Calculated properties

Within DFT (PBEsol), Cd2SiGeN4 (I-4) ((1+1) SL) is found to have a volume of 12.4 Å^3/atom.
AuAgTa6 (P4/mmm) ((1+1) SL) was studied in DFT (PBEsol), where its volume equals 17.4 Å^3/atom.
Within DFT (PBEsol), PdSeS (P2_12_12_1) is found to have a volume of 19.8 Å^3/atom.
Within DFT (PBEsol), cubic titanium disulfide is found to have a volume of 18.5 Å^3/atom. Measurements on TiS2 (C2/m) find a volume of 39.12 Å³/atom (diffraction).
RhIrV2 (Cmmm) ((2+2) SL) was studied in PET-OMat-S (machine-learned potential), where its volume equals 13.8 Å^3/atom.
Within hybrid DFT (HSE06), PdNiB (P4/nbm) ((2+2) SL) is found to have a volume of 10.2 Å^3/atom.
PtGeTe (P2_13) was studied in PET-MAD-S 1.6 (machine-learned potential), where its volume equals 20.8 Å^3/atom.
Within DFT (r2SCAN), TiMg2GeO6 (C2/m) ((1+1) SL) is found to have a volume of 9.4 Å^3/atom.
Within DFT (PBEsol), SrRh2B2 (Fddd) is found to have a volume of 14.9 Å^3/atom. When SrRh2B2 (Fddd) is measured, the volume is 15.02 Å³/atom (diffraction).
Within hybrid DFT (HSE06), Pb2MgCaP4 (I-4) ((1+1) SL) is found to have a volume of 28.4 Å^3/atom.
Within DFT (r2SCAN), Mg2PdAl (P63/mmc) is found to have a volume of 18.0 Å^3/atom.
Within DFT (r2SCAN), PrSCl (P4/nmm) is found to have a volume of 22.8 Å^3/atom.
Within DFT (PBEsol), InAu6Ag (P-6m2) is found to have a volume of 17.3 Å^3/atom.
Within DFT (PBEsol), Hf2Fe7 (C2/m) is found to have a volume of 13.0 Å^3/atom.
Within MACE-MPA-0 (machine-learned potential), Ti4Co (I4/m) is found to have a volume of 15.3 Å^3/atom.
Within hybrid DFT (HSE06), Zn2NaCsP2 (P4mm) is found to have a volume of 24.8 Å^3/atom.